First-principles data

monoclinic Ga₂Al₄O₉ (C2/m, #12) by the study of doping limits (r2SCAN, against HSE06's band edges) => n-type doping limit below the conduction-band bottom 0.73 eV
rhombohedral Dy₂Rh₃Si (R-3m, #166), (20-25) facet by DFT (r2SCAN) => work function 3.58 eV
cubic calcium scandate (CaSc₂O₄) (Fd-3m, #227), (1 0 0) facet by DFT (r2SCAN) => ionization potential 5.38 eV
Ca2Al2Ge3 (C2/m) by DFT (r2SCAN) => bulk modulus 56 GPa
monoclinic Mg₂Cd₂Te₃Se (C2, #5) by DD-r2SCANH with spin-orbit coupling => calculated band gap 2.59 eV
tetragonal LiGa₃As₂Se₂ (P-4m2, #115) by r2SCAN+rVV10 => formation energy -0.73 eV per atom
rhombohedral Bi₄As₂S₃ (R-3m, #166), (0001) facet by r2SCAN+rVV10 => work function 5.43 eV
Ga3AlN4 (Pm) by r2SCAN+rVV10 => formation energy -0.95 eV per atom
B2 LuZn (Pm-3m, #221) by DFT (r2SCAN) => volume 20.9 Å³ per atom [lab value: volume = 21.27 Å³/atom (diffraction)]
CaCu4Sn2 (I4/mcm), (100) surface by DFT (r2SCAN) => surface energy 0.89 J/m²
Li3Rh2Zn4 (P-3m1) by BEEF-vdW => net magnetic moment 0.00 μB per atom
Hf2Bi (C2/m) by r2SCAN+rVV10 => net magnetic moment 0.00 μB per atom
orthorhombic copper zinc tin sulfide (Cu₂ZnSnS₄) (Pmn2₁, #31) by r2SCAN+rVV10 => net magnetic moment 0.00 μB per atom
monoclinic KLaSiSe₄ (P2₁, #4) by r2SCAN+rVV10 => volume 28.8 Å³ per atom
Rb2SiS3 (C2/m) by hybrid DFT (HSE06) => calculated band gap 3.92 eV
orthorhombic Sm₂CoGa₃ (Pmm2, #25) by r2SCAN+rVV10 => formation energy -0.57 eV per atom
orthorhombic Ni₂Ir (Immm, #71) by DFT (r2SCAN) => formation energy 0.02 eV per atom
orthorhombic LiNdTi₂O₆ (Pmc2₁, #26) by hybrid DFT (HSE06) => density 5.10 g/cm³, energy above competing phases 16 meV/atom
CaB4S7 (Pmn21), (010) surface by DFT (r2SCAN) => surface energy 0.43 J/m²
monoclinic Ba₁₅CaHf₁₆O₄₈ (Cm, #8), element: Ca by a learned potential, harmonic, on a structure that the potential relaxed and DFT didn't => lowest optical phonon at Γ (negative if imaginary) by a learned potential 42 cm⁻¹, highest phonon at Γ without the LO shift by a learned potential 835 cm⁻¹, most imaginary phonon (negative, or 0 if there is none) by a learned potential 0 cm⁻¹, top of the phonon spectrum by a learned potential 835 cm⁻¹, mean phonon frequency by a learned potential 287 cm⁻¹, ratio of the lowest phonon gap's upper edge to its lower (1 if there is no gap) by a learned potential 1.2
Cu2HgSnTe4 (I-42m) by r2SCAN+rVV10 => shear modulus 20 GPa, Young's modulus 54 GPa
NaIn3As2Se2 (P-4m2), (114) surface by r2SCAN+rVV10 => surface energy 0.56 J/m²
monoclinic ScNb₃O₉ (C2/c, #15) by PBE0 => calculated least direct gap 6.01 eV, density 3.17 g/cm³, energy above competing phases 100 meV/atom
Pd2SnBi (Pmmn), (011) surface by r2SCAN+rVV10 => work function 4.49 eV